First-principles data

tetragonal dimolybdenum nitride(001) slab
functional: DFT-r2SCAN
E_ads(O) from r2SCAN: -0.70 eV
E_ads(N) from r2SCAN: -0.59 eV
E_ads(N) − E_ads(O) (r2SCAN): 0.10 eV

germanium disulfide (P42/nmc)
functional: r²SCAN+rVV10
volume per atom: 22.1 Å³ per atom
measured: GeS2 (I-42d): volume 22.88 Å³/atom (diffraction)

KZrBi (I4/mmm)
functional: r²SCAN+rVV10
density: 5.87 g/cm3
energy above the convex hull of competing phases: 96 meV atom⁻¹
cohesive energy: 3.55 eV atom⁻¹
total density of states (TDOS) at EF: 0.44 per eV per atom

silver iron sulfide(100) slab (Pna21), slab: large
functional: the study of adsorption in HSE06+D4 (starting from r²SCAN's structures)
NH3 adsorption energy (HSE06+D4): -1.51 eV

HfMg3N6O3Ti5 (C2/m)
functional: DFT-r2SCAN
volume per atom: 9.8 Å³ per atom

BaN6Sr4TiZn2 (P4/nmm)
functional: DFT-r2SCAN
⟨γ⟩_Wulff: 0.60 J m-2
surface area fraction of the dominant form on the equilibrium crystal shape: 47 %
Wulff shape flatness: 1.83
elongation of the Wulff shape: 1
energy of formation for a particle 5 nanometres in size: -0.842 eV atom⁻¹

SSe2TeW2 (P3m1)
functional: r²SCAN+rVV10
density: 8.99 g/cm3
energy above the convex hull of competing phases: 47 meV atom⁻¹
cohesive energy: 5.15 eV atom⁻¹

rock-salt barium oxide
functional: an optimally tuned hybrid with spin-orbit coupling
calculated bandgap energy: 3.97 eV
measured: band gap 3.8 eV

O7Pb2Y2 (Fd-3m)
functional: DD-r²SCANH with spin-orbit coupling
lowest direct band-to-band transition energy minus band gap in DD-r2SCANH: 0.00 eV

niobium (P42/mnm)
functional: DFT-r2SCAN
bulk modulus: 173 GPa
measured: Nb (Im-3m): bulk modulus 170.2 GPa (298 K, isothermal)

HfAu3 (Pmmn)
functional: DFT-r2SCAN
volume per atom: 18.0 Å³ per atom

Ba3GaN3 (C2/m), (001) surface
functional: DFT-r2SCAN
surface energy: 0.51 J m-2